| crystal | space group | case | method | remark | result | experimental value |
|---|---|---|---|---|---|---|
| orthorhombic Li$_{2}$TaNbO$_{6}$ | Pmm2 | - | DFT (PBEsol) | - | density 5.163 g/cm³; average nearest-neighbor distance ⟨d$_{NN}$⟩ 1.935 Å; cell length a 3.913 Å; cell parameter along the b axis 7.826 Å; c-axis lattice parameter 4.030 Å; average Li-site bond length (12 nearest neighbors) 2.686 Å | - |
| NiO | Fm-3m | +1.2% biaxial strain in the (001) plane | DFT (PBE) | not the ground state; doubtful | density 6.741 g/cm³; average nearest-neighbor distance ⟨d$_{NN}$⟩ 2.032 Å; minimum first-shell coordination distance d$_{min}$ of Ni 2.032 Å; perpendicular strain ε$_{⊥}$ along the (001) normal -3.320 % | unstrained NiO (NaCl type, Fm-3m): density = 6.8 g/cm³ (pycnometry) |
| orthorhombic TaNbP$_{2}$ | Fmm2 | - | DFT (PBEsol) | - | density 8.963 g/cm³; average nearest-neighbor distance ⟨d$_{NN}$⟩ 2.521 Å; cell length a 6.639 Å; cell parameter along the b axis 13.16 Å; c-axis lattice parameter 11.40 Å | - |
| Ga3AlN4 | Cm | - | r2SCAN meta-GGA | - | density 5.429 g/cm³; average nearest-neighbor distance ⟨d$_{NN}$⟩ 1.919 Å; cell length a 11.66 Å; cell parameter along the b axis 3.167 Å; c-axis lattice parameter 5.483 Å; ∠(a, c) of the conventional cell 118.0 degrees | - |
| hexagonal TiNi | P$\bar{6}$m2 | - | DFT (PBEsol) | - | density 6.752 g/cm³; average nearest-neighbor distance ⟨d$_{NN}$⟩ 2.563 Å; cell length a 2.739 Å; c-axis lattice parameter 4.035 Å; average Ni-site bond length (12 nearest neighbors) 2.651 Å | TiNi (austenite, Pm-3m): density = 6.45 g/cm³ |
| MoP | P63/mmc | started as NiAs type | DFT (PBEsol) | - | density 7.439 g/cm³; average nearest-neighbor distance ⟨d$_{NN}$⟩ 2.443 Å; cell length a 3.195 Å; c-axis lattice parameter 6.408 Å; shortest Mo nearest-neighbor distance 2.443 Å | MoP (P-6m2): density = 7.2 g/cm³ (X-ray) |
| trigonal InBiS$_{2}$ | P3m1 | at 4.5 GPa | rev-vdW-DF2 | - | density 5.838 g/cm³; average nearest-neighbor distance ⟨d$_{NN}$⟩ 2.726 Å; minimum first-shell coordination distance d$_{min}$ of S 2.726 Å; maximum first-shell S–neighbour separation r$_{max}$ 2.726 Å; volume strain ε$_{V}$ -24.98 % | - |
| δ-Ni2Al3 | P-3m1 | - | r2SCAN meta-GGA | - | density 4.882 g/cm³; average nearest-neighbor distance ⟨d$_{NN}$⟩ 2.421 Å; cell length a 3.999 Å; c-axis lattice parameter 4.872 Å; average Ni-site bond length (11 nearest neighbors) 2.528 Å | density = 4.9 g/cm³, a = 4.04 Å (δ, hP5) |
| rhombohedral Pb$_{2}$ZrTiO$_{6}$ | R3m | - | DFT-LDA | - | density 8.304 g/cm³; cell length a 5.662 Å; c-axis lattice parameter 14.03 Å | - |
| β-brass (CuZn) | - | - | DFT (PBE) | - | density 8.190 g/cm³; average nearest-neighbor distance ⟨d$_{NN}$⟩ 2.570 Å; cell length a 2.968 Å; average Cu-site bond length (8 nearest neighbors) 2.570 Å | density = 8.32 g/cm³ (zhanghengite, calculated from X-ray cell), a = 2.95 Å (β' (β-brass), CsCl type, 298 K) |
| tetragonal NiSiBr$_{6}$ | P4/mmm | - | rev-vdW-DF2 | - | density 3.822 g/cm³; average nearest-neighbor distance ⟨d$_{NN}$⟩ 2.464 Å; cell length a 4.977 Å; c-axis lattice parameter 9.929 Å; average distance from the Br site to its first coordination shell 2.475 Å | - |
| BiFeO3 | P4mm | - | DFT (PBE) | not the ground state | density 7.436 g/cm³; average nearest-neighbor distance ⟨d$_{NN}$⟩ 1.999 Å; cell length a 3.754 Å; c-axis lattice parameter 4.956 Å; average Fe-site bond length (5 nearest neighbors) 1.991 Å | BiFeO3 (rhombohedral R3c): density = 8.33 g/cm³ (powder, X-ray density, XRD Rietveld) |
| tetragonal Pb$_{2}$HfTiO$_{6}$ | I4mm | - | r2SCAN meta-GGA | - | density 9.146 g/cm³; average nearest-neighbor distance ⟨d$_{NN}$⟩ 2.051 Å; cell length a 5.672 Å; c-axis lattice parameter 8.317 Å; average Pb-site bond length (4 nearest neighbors) 2.546 Å | - |
| monoclinic TaPtS$_{2}$Se$_{2}$ | C2/m | - | rVV10 | - | density 7.443 g/cm³; average nearest-neighbor distance ⟨d$_{NN}$⟩ 2.514 Å; cell length a 13.08 Å; cell parameter along the b axis 3.632 Å; c-axis lattice parameter 6.236 Å; ∠(a, c) of the conventional cell 115.8 degrees | - |
| A15 Nb$_{3}$Al | Pm$\bar{3}$n | -0.5% biaxial strain in the (110) plane | r2SCAN meta-GGA | - | density 7.304 g/cm³; average nearest-neighbor distance ⟨d$_{NN}$⟩ 2.654 Å; minimum first-shell coordination distance d$_{min}$ of Nb 2.577 Å; maximum first-shell Nb–neighbour separation r$_{max}$ 3.239 Å; perpendicular strain ε$_{⊥}$ along the (110) normal 1.019 % | unstrained Nb3Al (Pm-3n): density = 7.29 g/cm³ |
| Ca2ZnN2 | I4/mmm | - | DFT (PBEsol) | - | density 3.670 g/cm³; average nearest-neighbor distance ⟨d$_{NN}$⟩ 2.044 Å; cell length a 3.550 Å; c-axis lattice parameter 12.46 Å; average Ca-site bond length (5 nearest neighbors) 2.490 Å | a = 3.583, c = 12.658 Å (powder X-ray diffraction) |